Simulation summary

At the PBEsol level, VPO5 [C2/c, no. 15] (remark: doubtful) shows a hole eff. mass (directional harmonic avg.) of 2.637 m_0.

According to PBE, MoZrHf2O8 [P2, no. 3] (remark: doubtful) has an average DOS within approximately ±0.4 eV of the Fermi level of 0.276 states/eV per atom, a spin polarization P close to the Fermi level of 97.68 % and a max. atomic spin moment ms of 1.080 μB.

At the r2SCAN level, ordered TiW0.5Mo0.5C2 [C2/m, no. 12] shows a formation energy from the elements of -0.6 eV per atom.

At the r2SCAN level, Na3SbO4 [P-43n, no. 218] (-1% (111) biaxial strain) shows a unit-cell edge length a of 6.184 angstrom, a density ρ of 3.579 g/cc, a mean nearest-neighbour distance of 2.053 angstrom, a d_min(Sb–first shell) of 1.891 angstrom and a longest Sb bond length in the first coordination shell of 1.892 angstrom.

At the PBE level, TaLiO3 [P4/mbm, no. 127] shows a one-third of the trace of the high-frequency dielectric tensor of 5.401, an orientationally averaged refractive index in the long-wavelength limit of 2.324 and a Δn (ne − no) of 0.000. Experimentally, TaLiO3 (R3c) has an electronic permittivity of 4.5 (single crystal, in the basal plane, 300 K, infrared reflectivity fit), a refractive index of 2.18 (single crystal, at 633 nm, listed as n0) and a size of the birefringence of 0.006 (single crystal, at 589 nm).

According to PET-OMat-S (machine-learned potential), Cs2AuTlI6 [P4/mmm] has a modulus of rigidity (Hill average) of 3.98 GPa, an E_VRH of 10.77 GPa, an elastic modulus C11 of 24.86 GPa, an elastic modulus C12 of 10.78 GPa, an elastic modulus C13 of 3.96 GPa and an elastic modulus C33 of 23.67 GPa.

According to PBEsol, GaMgLa [P-6m2, no. 187] has a V/N of 25 A^3/atom. Experimentally, GaMgLa (P-62m) has a volume of 25.56 Å³/atom (diffraction).

According to PBE, ZrNbO4 [Pmc21] (remark: doubtful) has an average DOS within approximately ±0.4 eV of the Fermi level of 0.434 states/eV per atom.